With r2SCAN meta-GGA, we obtain for magnesium zinc mercury telluride (MgZn3Hg2Te6) [C2] (-1.6% isotropic strain within the (001) plane) a volume per atom of 31.2 Å3/atom.
In the lab, unstrained In2Ge2O7 (C2/m) shows a band gap of 4.43 eV. Calculations on thortveitite-type indium germanate [C2/m] ((100) plane strained biaxially by -3.6%, remaining dimensions unchanged) with PBE0-1/3 yield a calculated band gap of 5.93 eV.
With PET-MAD-S 1.6 (machine-learned potential), we obtain for Lu3O4At [P4/mmm] a Hill-averaged shear modulus G_H of 41.96 GPa, a Hill Young's modulus E_H of 104.4 GPa, a single-crystal elastic constant C11 of 200.2 GPa, a single-crystal elastic constant C12 of 67.54 GPa, a single-crystal elastic constant C13 of 11.92 GPa and a single-crystal elastic constant C33 of 93.97 GPa.
With SevenNet-l3i5 (machine-learned potential), we obtain for Au2Ag3 intermetallic [R-3m] a Hill-averaged shear modulus G_H of 19.17 GPa, a Hill Young's modulus E_H of 54.47 GPa, a single-crystal elastic constant C11 of 143.2 GPa, a single-crystal elastic constant C12 of 104.3 GPa, a single-crystal elastic constant C13 of 94.72 GPa and a single-crystal elastic constant C33 of 151.6 GPa.
With PET-MAD-S 1.6 (machine-learned potential), we obtain for In3Al3As5Sb [P3m1] a Hill-averaged shear modulus G_H of 29.58 GPa, a Hill Young's modulus E_H of 76.10 GPa, a single-crystal elastic constant C11 of 101.2 GPa, a single-crystal elastic constant C12 of 39.69 GPa, a single-crystal elastic constant C13 of 33.35 GPa and a single-crystal elastic constant C33 of 119.6 GPa.
With revTPSS, we obtain for rubidium rhodium oxide (Rb3RhO4) [I4/mmm] (-3% uniaxial deformation along [100]) a DOS near E_F (about ±0.2 eV) of 0.388 states/eV per atom, a spin polarisation of the electronic states near the Fermi level of 99.55 % and a largest atomic spin magnetic moment of 0.931 μ_B.
With r2SCAN meta-GGA, we obtain for VMo2 intermetallic [I4/mmm] a ΔE_f of -0.13 eV per atom.
With revM06, we obtain for ReSTe [F-43m] (+3% isotropic strain within the (111) plane) (remark: doubtful: the step to a band edge, which was taken from another method's bands, may not hold here) a calculated direct band gap of 1.983 eV.
With PET-OMat-S (machine-learned potential), we obtain for Co2Fe2PtNi3 [I4mm] a lowest zone-center optical phonon frequency (negative if imaginary) of 112.6 cm-1.
Calculations on C12H4F4Cl2O2 [P-1] (under an applied pressure of 2 GPa) with r2SCAN+D3(BJ) yield a cell length a of 5.332 Å, a b lattice parameter of 5.371 Å, a unit-cell edge length c of 9.384 Å, a crystal density of 2.068 g/cm³, an avg. NN distance r_NN of 1.266 Å and a shortest C nearest-neighbour distance of 1.080 Å.
Calculations on SrCu4Sn2 intermetallic [I4/mcm] (+1.2% isotropic strain within the (001) plane) with PET-MAD-S 1.6 (machine-learned potential) yield a volume per atom of 18.8 Å3/atom.
Calculations on YPdGa intermetallic [P-62m] ((0001) plane strained biaxially by -2.4%, remaining dimensions unchanged) with r2SCAN meta-GGA yield an avg. NN distance r_NN of 2.726 Å, a shortest Y nearest-neighbour distance of 2.874 Å and a distance from Y to its farthest first-shell neighbor of 3.187 Å.
Calculations on VSe [P63/mmc] (+2.4% uniaxial strain along [1-100]) with GGA-PBEsol (remark: not the ground state) yield a DOS near E_F (about ±0.2 eV) of 0.908 states/eV per atom, an average electron speed at the Fermi level of 2.196 10⁵ m/s, a spin polarisation of the electronic states near the Fermi level of 44.61 %, a largest atomic spin magnetic moment of 1.742 μ_B, a strain energy of 1.775 meV atom⁻¹ and a uniaxial stress σ (positive in tension) of 1.755 GPa.
Calculations on Ag3AsSe4 [P-43m] with SG4 yield a ΔE_f of 0.03 eV per atom.
Calculations on CH3Cl3Sn [Pnma] (under +1.2% shear between [001] and [010]) with r2SCAN+D3(BJ) yield a strain energy of 0.030 meV atom⁻¹ and a σ_shear of 0.055 GPa.
Experimentally, Mn3Ge (hexagonal, P63/mmc) has a bulk modulus of 66 GPa (resonant ultrasound spectroscopy). Calculations on manganese germanide (Mn3Ge) [Pm-3n] with GGA-PBEsol yield a bulk modulus B of 245 GPa.
With DFT-LDA, we obtain for Ir2HgGa intermetallic [Fm-3m] a volume per atom of 15.2 Å3/atom.
Calculations on CH7Ga3O [P-1] (-2.4% isotropic strain within the (010) plane) with rVV10 yield a distance from Ga to its farthest first-shell neighbor of 1.767 Å and an out-of-plane strain normal to (010) of 4.143 %.
With r2SCAN+D4, we obtain for C8H24Al2N2 [P21/c] a calculated direct band gap of 5.884 eV.
With DFT-LDA, we obtain for FeRhPdMn [I-4m2] a calculated band gap of 0.00 eV.
Calculations on IrGa4Al [I4/mcm] (-2.4% biaxial strain in the (001) plane) with HSE06 hybrid DFT yield a DOS near E_F (about ±0.4 eV) of 0.316 states/eV per atom, a strain energy of 11.22 meV atom⁻¹ and a mean in-plane stress σ_∥ (positive = tensile) of -4.314 GPa.
With TPSS, we obtain for barium thallium oxide (BaTlO3) [Pm-3m] a DOS near E_F (about ±0.2 eV) of 0.388 states/eV per atom.
Calculations on Co5Pb intermetallic [Cmmm] (moments aligned ferromagnetically) with PBEsol+SOC yield a DOS near E_F (about ±0.4 eV) of 1.229 states/eV per atom, a largest atomic spin magnetic moment of 1.492 μ_B and a maximum absolute m_orb over all atomic sites of 0.083 μ_B.
With rVV10, we obtain for C6Cl4S6Ru2 [C2/m] (at 2 GPa) a volume per atom of 23.1 Å3/atom.